## ScPt2Cu (I4/mmm)
DFT (r2SCAN) results
density of states within about 0.2 eV of the Fermi energy: 0.324 states/eV per atom
mean carrier speed at the Fermi energy: 6.572 10⁵ m/s
direction-averaged Drude plasma frequency: 5.185 eV
free-carrier plasma energy in the ab plane: 4.967 eV
Drude plasma frequency for light polarized along c: 5.595 eV
orientationally averaged ρλ figure of merit: 13.23 10⁻¹⁶ Ω m²

## ordered NbSe0.5S1.5 (Cm)
r2SCAN+D3(BJ) results
density of states within about 0.4 eV of the Fermi energy: 0.627 states/eV per atom
maximum phonon frequency at Γ (simulation cell): 387.6 cm^-1

## LaTi2Si2N (I4/mmm)
SevenNet-l3i5 (machine-learned potential) results
remark: without LO-TO splitting
highest optical phonon frequency at Γ: 865 cm^-1

## WAuNi2 (I-4m2)
vdW-DF3-opt2 results
density of states within about 0.2 eV of the Fermi energy: 0.814 states/eV per atom
mean carrier speed at the Fermi energy: 2.593 10⁵ m/s

## Mn2Co3Tl (Cmmm)
DFT (r2SCAN) results
remark: without LO-TO splitting
highest optical phonon frequency at Γ: 269 cm^-1

## HfTiAsP (P63mc)
PET-OMat-S (machine-learned potential) results
G_Hill: 83.40 GPa
E_Hill: 206.1 GPa
elastic constant C11: 206.1 GPa
elastic constant C12: 72.76 GPa
elastic constant C13: 96.79 GPa
elastic constant C33: 229.6 GPa

## ordered Cd0.5Zn0.5Te (R3m)
DFT (LDA) results
theoretical smallest direct gap: 0.484 eV

## Li3NbO4 (I4/mmm), at a pressure of 4.5 GPa
DFT (r2SCAN) results
cell volume per atom: 8.6 A^3/atom
observed: Li3NbO4 (C2/m) at ambient pressure: volume = 9.39 Å³/atom (20 K, diffraction)

## HfSnPt2Se8 (P2/m)
rVV10 results
remark: doubtful: differences from other cells or methods may come from unequal k-meshes, smearings or other settings; without LO-TO splitting
highest optical phonon frequency at Γ: 220 cm^-1

## ordered Co4Sn0.5Ge0.5 (C2/m)
DFT-PBEsol results
density of states within about 0.2 eV of the Fermi energy: 0.976 states/eV per atom
spin polarization near EF: -30.53 %
G_Hill: 67.02 GPa
E_Hill: 176.8 GPa
maximum atom-resolved spin moment: 1.321 Bohr magnetons
Poisson's ratio νH in the Hill approximation: 0.319

## ordered Sc0.5Ga0.5N (R-3m), at a pressure of 5 GPa
hybrid DFT (HSE06) results
theoretical smallest direct gap: 4.244 eV

## GaAl3As2Sb2 (P3m1), +1.12% shear, axes [0001] and [11-20]
DFT (r2SCAN) results
remark: without LO-TO splitting
highest optical phonon frequency at Γ: 364 cm^-1

## TaW2Ge6 (C222)
r2SCAN+SOC results
cell volume per atom: 15.4 A^3/atom

## BaCdTe2 (I-4m2)
DFT (r2SCAN) results
E_form: -1.25 eV/atom

## Mg2Hg2Se3Te (P3m1), +2% biaxial strain in (0001), no Poisson relaxation
DFT-PBEsol results
remark: without LO-TO splitting
highest optical phonon frequency at Γ: 287 cm^-1

## LaZn2Al2 (I4/mmm)
DFT (r2SCAN) results
length of lattice vector a: 4.249 angstrom
c: 10.94 angstrom
crystal density: 5.440 g cm⁻³
mean nearest-neighbor separation: 2.683 angstrom
observed: a = 4.292, c = 11.015 Å (diffraction)